Simulation summary

[HSE06 hybrid DFT] rock-salt cadmium(II) sulfide (Fm-3m), at a pressure of 5 GPa: theoretical bandgap energy = 1.24 eV; vs experiment: CdS (greenockite, P63mc) at ambient pressure: band gap 2.4 eV
[r2SCAN meta-GGA] Nb2MoPt (P4/mmm): theoretical bandgap energy = 0.00 eV
[r2SCAN meta-GGA] Al4NbGa3 (I4/mmm), fixed Zr4NbGa3 cell: theoretical bandgap energy = 0.00 eV
[HSE06 hybrid DFT] PbZn3Te4 (R3m): theoretical bandgap energy = 1.26 eV
[HSE06 hybrid DFT] W2Ru5Ni (Amm2): theoretical bandgap energy = 0.00 eV
[HSEsol+SOC] TaSe2 (Fmm2), +2% biaxial strain in the (010) plane, other dimensions held: theoretical bandgap energy = 0.00 eV; vs experiment: unstrained TaSe2 (phase not stated): band gap 0 eV (a metal, no gap)
[HISS] CrCoFe6Pt2Ni6 (Cm): theoretical bandgap energy = 0.00 eV
[LDA (VWN)] SrAuAs (P-6m2), (0001) plane strained biaxially by -2.4%: theoretical bandgap energy = 0.00 eV
[TASK] CsYHgSe3 (Cmcm): theoretical bandgap energy = 2.48 eV; vs experiment: band gap 2.54 eV (single crystal, (001) face, single-crystal optical absorption)
[r2SCAN0] CdHg2S3 (Cc): theoretical bandgap energy = 1.69 eV
[DSH] C4H8N3O4As (P1), at a pressure of 0.5 GPa: theoretical bandgap energy = 6.41 eV
[HSE06 hybrid DFT] α-trilithium nitride, (0001) plane strained biaxially by -1%: theoretical bandgap energy = 2.03 eV; vs experiment: unstrained Li3N (P6/mmm): band gap 2.2 eV (300 K)
[HSE06 hybrid DFT] PdNi3GeSi3 (R3): theoretical bandgap energy = 0.00 eV
[optB86b-vdW] C4H20Cl6Ir2O6 (P-1): theoretical bandgap energy = 2.01 eV
[OFR2] MnAu9Cu2 (P4/mmm), at a pressure of 15 GPa: theoretical bandgap energy = 0.00 eV
[HSE06 hybrid DFT] Ti2CoSb (P21/m): theoretical bandgap energy = 0.00 eV
[HSE06 hybrid DFT] β-silver aluminum oxide: theoretical bandgap energy = 2.40 eV; vs experiment: band gap 2.95 eV (powder)
[HSE06 hybrid DFT] Ge2H12B2N2 (P21/c), at a pressure of 4 GPa: theoretical bandgap energy = 4.47 eV
[TM] Hg6S2SeTe3 (C2/m), fixed Pb6S2SeTe3 cell: theoretical bandgap energy = 0.00 eV
[PBEsol+DMFT] Fe4Ir8In3Ga (Pm-3m), on the lattice of Fe4Co8In3Ga: theoretical bandgap energy = 0.00 eV
[rSCAN] Ni3Sn2Sb (P4/mmm): theoretical bandgap energy = 0.00 eV
[HSE06 hybrid DFT] Li5HCl4 (I4/mmm), +1% [110] uniaxial strain: theoretical bandgap energy = 5.85 eV
[evGW0@r2SCAN] C2H3AuClN (P21/m), at a pressure of 1.5 GPa: theoretical bandgap energy = 5.44 eV
[SCAN] Cd2Pb3Sn3S8 (Pmm2), +1.5% [100] uniaxial strain: theoretical bandgap energy = 0.00 eV